Computed values

- LaCoNiGe$_2$ (space group P4/nmm, #129), 1/1 superlattice: vdW-DF-C09 V/N 17.0 A^3/atom
- WB$_4$ (space group Immm, #71): DFT (r2SCAN) V/N 8.5 A^3/atom [observed: WB4 (P63/mmc): volume 7.42 Å³/atom (diffraction)]
- SrBaHfSnO$_6$ (space group P4/mmm, #123), 2/2 superlattice: MACE-MPA-0 (machine-learned potential) V/N 14.4 A^3/atom
- InGaPAs (space group P3m1, #156): DFT (PBE) V/N 25.4 A^3/atom